Relaxed structures from a DFT study of interstitial Mg in ZnO (P63mc)

They can include metastable forms, forms that only their symmetry keeps from distorting, and reference structures, such as a clean host or a free molecule. Many lattices were held, and may come from another functional.

A supercell with the defect (1 Mg, 36 O and 36 Zn atoms, charge +2), relaxed in r2SCAN:
73
Lattice="9.7223 0 0 4.8612 8.4198 0 0 0 10.4402" pbc="T T T"
Zn 8.084 4.668 0.036
Zn 11.347 4.673 0.019
Zn 9.72 7.491 0.019
Zn 12.926 7.463 0.039
Zn 1.782 1.028 1.753
O 3.381 1.952 1.841
O 6.357 1.92 1.908
O 4.842 4.545 1.908
O 11.313 4.639 1.999
O 8.096 4.673 2.014
O 9.675 7.476 1.999
O 9.697 1.724 2.082
O 6.342 7.535 2.082
O 12.975 7.491 2.057
Zn 7.848 0.977 2.489
Zn 4.771 6.307 2.489
Zn 4.823 0.908 2.643
Zn 3.199 3.722 2.643
Zn 6.483 3.742 2.624
Zn 9.7 3.687 2.638
Zn 11.288 6.516 2.611
Zn 8.044 6.555 2.638
Mg 0.237 0.137 3.552
O 8.256 0.896 4.509
O 4.903 6.704 4.509
O 4.886 0.948 4.602
O 9.728 3.744 4.608
O 3.264 3.758 4.602
O 6.496 3.751 4.587
O 11.343 6.549 4.581
O 8.105 6.553 4.608
O 1.56 0.901 4.739
Zn 3.221 1.861 5.207
Zn 6.544 1.865 5.179
Zn 4.887 4.736 5.179
Zn 8.117 4.687 5.234
Zn 11.348 4.688 5.223
Zn 9.733 7.484 5.223
Zn 12.901 7.45 5.298
Zn 9.759 2.002 5.443
Zn 6.612 7.452 5.443
O 6.517 1.865 7.146
O 4.874 4.712 7.146
O 3.23 1.865 7.212
O 8.113 4.683 7.207
O 11.321 4.687 7.194
O 9.719 7.46 7.194
O 12.95 7.477 7.236
O 9.724 1.874 7.372
O 6.485 7.484 7.372
Zn 4.884 0.923 7.733
Zn 3.242 3.768 7.733
Zn 6.482 3.742 7.77
Zn 8.073 0.916 7.876
Zn 1.648 0.95 7.932
Zn 9.72 3.788 7.893
Zn 4.83 6.533 7.876
Zn 8.141 6.522 7.893
Zn 11.322 6.536 7.869
O 4.894 0.891 9.717
O 3.219 3.794 9.718
O 6.493 3.749 9.754
O 11.326 6.539 9.847
O 8.066 0.906 9.861
O 9.712 3.745 9.872
O 4.817 6.532 9.861
O 8.099 6.539 9.872
O 1.636 0.945 10.003
Zn 3.396 1.961 10.254
Zn 6.44 1.896 10.366
Zn 9.63 1.894 10.397
Zn 4.861 4.63 10.367
Zn 6.455 7.393 10.397

A supercell with the defect (1 Mg, 96 O and 96 Zn atoms, charge +2), relaxed in r2SCAN:
193
Lattice="12.9631 0 0 6.4815 11.2264 0 0 0 15.6603" pbc="T T T"
Zn 11.331 4.69 0.001
Zn 9.727 7.468 0.001
Zn 17.802 10.278 0.02
Zn 1.816 1.048 1.839
O 3.415 1.972 1.856
O 9.563 1.954 1.903
O 6.473 7.305 1.903
O 6.468 1.876 1.959
O 14.561 4.642 1.983
O 4.859 4.663 1.959
O 8.088 4.67 1.958
O 11.354 4.653 1.988
O 9.707 7.507 1.988
O 12.955 7.48 1.978
O 16.2 7.486 1.982
O 11.3 10.289 1.982
O 14.584 10.287 1.982
O 12.94 1.729 2.072
O 7.968 10.341 2.072
O 17.89 10.329 2.065
Zn 11.06 1.02 2.471
Zn 6.414 9.069 2.471
Zn 4.895 0.921 2.628
Zn 8.027 0.919 2.62
Zn 6.474 3.738 2.599
Zn 12.957 3.702 2.634
Zn 3.245 3.779 2.628
Zn 9.701 3.795 2.617
Zn 4.809 6.492 2.62
Zn 8.137 6.504 2.617
Zn 11.339 6.546 2.601
Zn 14.566 6.534 2.599
Zn 12.942 9.348 2.599
Zn 16.188 9.346 2.62
Zn 9.685 9.37 2.634
Mg 0.165 0.096 3.501
O 11.475 0.887 4.487
O 6.506 9.495 4.487
O 1.537 0.888 4.635
O 4.853 0.94 4.593
O 8.137 0.939 4.589
O 3.239 3.734 4.593
O 6.488 3.746 4.579
O 9.74 3.727 4.588
O 12.966 3.761 4.602
O 14.587 6.549 4.577
O 4.881 6.578 4.588
O 8.097 6.572 4.588
O 11.344 6.55 4.579
O 9.74 9.349 4.602
O 12.965 9.359 4.577
O 16.2 9.353 4.592
Zn 3.195 1.845 5.189
Zn 6.49 1.877 5.22
Zn 9.774 1.855 5.205
Zn 4.87 4.682 5.22
Zn 8.106 4.68 5.216
Zn 11.34 4.698 5.237
Zn 14.599 4.696 5.239
Zn 6.492 7.538 5.204
Zn 9.738 7.472 5.237
Zn 12.966 7.487 5.216
Zn 16.197 7.473 5.228
Zn 11.366 10.296 5.239
Zn 14.571 10.291 5.228
Zn 17.756 10.252 5.311
Zn 12.996 1.997 5.385
Zn 8.227 10.257 5.385
O 3.223 1.861 7.18
O 6.486 1.866 7.193
O 9.755 1.855 7.172
O 4.859 4.684 7.193
O 8.111 4.683 7.188
O 11.349 4.676 7.208
O 14.581 4.674 7.211
O 6.484 7.521 7.171
O 9.724 7.49 7.208
O 12.964 7.485 7.191
O 16.206 7.489 7.197
O 11.338 10.291 7.211
O 14.589 10.291 7.198
O 17.83 10.294 7.24
O 12.961 1.878 7.301
O 8.106 10.285 7.301
Zn 4.853 0.945 7.828
Zn 8.113 0.939 7.819
Zn 3.245 3.731 7.828
Zn 6.485 3.744 7.807
Zn 9.725 3.734 7.823
Zn 4.87 6.557 7.818
Zn 8.095 6.555 7.823
Zn 11.347 6.551 7.836
Zn 14.584 6.553 7.831
Zn 12.967 9.354 7.832
Zn 1.637 0.945 7.912
Zn 11.336 0.934 7.909
Zn 12.963 3.774 7.895
Zn 9.75 9.339 7.895
Zn 16.189 9.347 7.858
Zn 6.477 9.35 7.909
O 4.852 0.939 9.812
O 8.114 0.935 9.797
O 3.239 3.733 9.812
O 6.486 3.745 9.781
O 9.727 3.737 9.801
O 11.344 6.55 9.812
O 4.866 6.56 9.797
O 8.099 6.556 9.801
O 14.584 6.552 9.807
O 12.966 9.355 9.807
O 16.209 9.358 9.825
O 1.621 0.936 9.882
O 11.349 0.935 9.873
O 12.962 3.735 9.861
O 6.484 9.362 9.873
O 9.715 9.358 9.861
Zn 6.488 1.876 10.4
Zn 4.869 4.681 10.4
Zn 8.102 4.678 10.411
Zn 11.335 4.684 10.446
Zn 14.589 4.687 10.438
Zn 9.723 7.474 10.446
Zn 12.964 7.485 10.442
Zn 16.204 7.482 10.437
Zn 11.354 10.291 10.437
Zn 14.582 10.292 10.437
Zn 3.249 1.876 10.478
Zn 9.715 1.878 10.457
Zn 12.967 1.873 10.508
Zn 6.483 7.475 10.456
Zn 8.105 10.293 10.508
Zn 17.815 10.286 10.485
O 6.488 1.877 12.382
O 9.72 1.872 12.44
O 4.87 4.679 12.382
O 8.098 4.675 12.392
O 11.343 4.68 12.427
O 14.569 4.686 12.419
O 6.481 7.481 12.439
O 9.725 7.483 12.427
O 12.959 7.481 12.422
O 16.194 7.487 12.419
O 11.342 10.273 12.418
O 14.581 10.28 12.419
O 3.235 1.867 12.477
O 12.97 1.86 12.509
O 8.096 10.302 12.509
O 17.815 10.285 12.468
Zn 4.894 0.918 12.993
Zn 8.086 0.926 13.016
Zn 6.481 3.741 13.018
Zn 3.243 3.779 12.993
Zn 9.714 3.756 13.023
Zn 4.845 6.539 13.016
Zn 8.11 6.534 13.023
Zn 11.344 6.549 13.05
Zn 14.576 6.554 13.048
Zn 12.964 9.346 13.048
Zn 1.629 0.94 13.117
Zn 11.322 0.928 13.063
Zn 12.958 3.759 13.054
Zn 6.465 9.341 13.063
Zn 9.735 9.342 13.054
Zn 16.187 9.345 13.066
O 4.915 0.9 14.977
O 8.081 0.913 14.998
O 6.477 3.739 15.005
O 3.237 3.805 14.977
O 9.723 3.766 15.007
O 4.831 6.541 14.998
O 8.123 6.537 15.006
O 11.342 6.549 15.036
O 14.574 6.548 15.033
O 12.958 9.347 15.033
O 11.304 0.923 15.078
O 12.957 3.74 15.057
O 6.451 9.327 15.078
O 9.717 9.351 15.057
O 16.201 9.353 15.061
O 1.643 0.948 15.218
Zn 3.398 1.961 15.483
Zn 6.496 1.875 15.643
Zn 9.653 1.904 15.568
Zn 12.884 1.896 15.621
Zn 4.873 4.687 15.643
Zn 8.093 4.672 15.638
Zn 6.475 7.407 15.568
Zn 8.084 10.21 15.622
Zn 14.581 4.688 15.658
Zn 12.961 7.483 15.656
Zn 16.193 7.473 15.654
Zn 11.35 10.283 15.658
Zn 14.569 10.286 15.654

A supercell with the defect (1 Mg, 36 O and 36 Zn atoms, charge +2), relaxed in HSE06 with r2SCAN's correction to the forces for the k-mesh:
73
Lattice="9.7644 0 0 4.8822 8.4562 0 0 0 10.4873" pbc="T T T"
Zn 8.118 4.687 0.037
Zn 11.393 4.694 0.017
Zn 9.761 7.521 0.017
Zn 12.983 7.496 0.024
Zn 1.781 1.027 1.751
O 6.398 1.921 1.925
O 3.384 1.953 1.853
O 4.863 4.58 1.926
O 8.13 4.693 2.025
O 11.363 4.66 2.008
O 9.718 7.51 2.008
O 9.743 1.735 2.093
O 13.026 7.52 2.052
O 6.375 7.569 2.093
Zn 7.896 0.974 2.499
Zn 4.791 6.35 2.499
Zn 4.844 0.915 2.647
Zn 3.215 3.737 2.648
Zn 6.509 3.757 2.63
Zn 11.337 6.545 2.623
Zn 9.744 3.71 2.657
Zn 8.086 6.582 2.657
Mg 0.249 0.143 3.576
O 8.294 0.899 4.526
O 4.925 6.734 4.526
O 4.903 0.95 4.619
O 3.274 3.772 4.619
O 6.523 3.767 4.605
O 9.769 3.76 4.636
O 8.141 6.58 4.636
O 11.393 6.578 4.603
O 1.563 0.903 4.774
Zn 3.237 1.87 5.234
Zn 6.56 1.877 5.204
Zn 4.905 4.744 5.205
Zn 11.397 4.709 5.248
Zn 9.776 7.516 5.248
Zn 8.15 4.705 5.261
Zn 12.961 7.484 5.31
Zn 9.799 2.008 5.465
Zn 6.638 7.483 5.465
O 3.246 1.874 7.248
O 6.544 1.873 7.18
O 4.894 4.73 7.18
O 8.147 4.703 7.243
O 11.372 4.706 7.228
O 9.762 7.495 7.228
O 13.009 7.511 7.26
O 9.767 1.885 7.401
O 6.516 7.515 7.401
Zn 4.906 0.927 7.778
Zn 3.256 3.785 7.778
Zn 6.511 3.759 7.813
Zn 8.11 0.921 7.904
Zn 9.763 3.805 7.927
Zn 4.853 6.562 7.904
Zn 8.177 6.551 7.927
Zn 11.374 6.567 7.897
Zn 1.653 0.954 7.954
O 4.913 0.899 9.77
O 3.235 3.806 9.77
O 6.517 3.763 9.807
O 8.101 0.913 9.9
O 9.752 3.759 9.916
O 4.841 6.56 9.9
O 8.132 6.566 9.916
O 11.374 6.567 9.887
O 1.64 0.947 10.051
Zn 3.405 1.967 10.305
Zn 6.469 1.9 10.419
Zn 9.67 1.902 10.44
Zn 4.88 4.653 10.42
Zn 6.482 7.424 10.439

A supercell with the defect (1 Mg, 36 O and 36 Zn atoms, charge +2), relaxed in PBEsol with r2SCAN's correction to the forces for the k-mesh:
73
Lattice="9.708 0 0 4.854 8.4074 0 0 0 10.449" pbc="T T T"
Zn 8.071 4.66 0.038
Zn 11.329 4.667 0.021
Zn 9.706 7.479 0.021
Zn 12.908 7.453 0.037
Zn 1.778 1.024 1.749
O 3.376 1.949 1.838
O 6.344 1.918 1.906
O 4.834 4.534 1.907
O 11.293 4.633 1.998
O 8.085 4.666 2.013
O 9.659 7.463 1.998
O 9.678 1.727 2.08
O 6.336 7.515 2.08
O 12.952 7.477 2.053
Zn 7.827 0.972 2.498
Zn 4.757 6.291 2.499
Zn 4.813 0.903 2.647
Zn 3.189 3.715 2.647
Zn 6.476 3.737 2.628
Zn 9.684 3.681 2.643
Zn 8.031 6.543 2.643
Zn 11.269 6.506 2.615
Mg 0.241 0.139 3.556
O 8.24 0.899 4.515
O 4.898 6.688 4.516
O 4.88 0.947 4.603
O 6.488 3.747 4.59
O 9.714 3.739 4.611
O 3.26 3.754 4.604
O 8.095 6.543 4.611
O 11.326 6.54 4.582
O 1.566 0.905 4.749
Zn 3.224 1.862 5.213
Zn 6.536 1.864 5.185
Zn 4.882 4.731 5.185
Zn 8.106 4.68 5.243
Zn 11.333 4.682 5.231
Zn 9.72 7.474 5.231
Zn 12.883 7.44 5.299
Zn 9.751 2.002 5.454
Zn 6.608 7.444 5.454
O 3.228 1.864 7.215
O 6.507 1.862 7.151
O 4.866 4.703 7.151
O 8.1 4.676 7.213
O 11.303 4.68 7.199
O 9.704 7.448 7.199
O 12.931 7.466 7.236
O 9.71 1.871 7.378
O 6.477 7.473 7.378
Zn 4.878 0.921 7.742
Zn 3.237 3.763 7.742
Zn 6.471 3.735 7.78
Zn 8.061 0.914 7.881
Zn 1.648 0.95 7.937
Zn 9.705 3.782 7.903
Zn 4.823 6.523 7.88
Zn 8.129 6.512 7.903
Zn 11.306 6.527 7.875
O 4.887 0.888 9.724
O 3.212 3.79 9.724
O 6.483 3.744 9.762
O 8.054 0.906 9.863
O 9.697 3.74 9.879
O 4.811 6.524 9.863
O 8.087 6.528 9.879
O 11.31 6.53 9.851
O 1.632 0.943 10.003
Zn 3.389 1.958 10.259
Zn 6.431 1.892 10.375
Zn 9.615 1.892 10.414
Zn 4.853 4.626 10.376
Zn 6.446 7.381 10.413
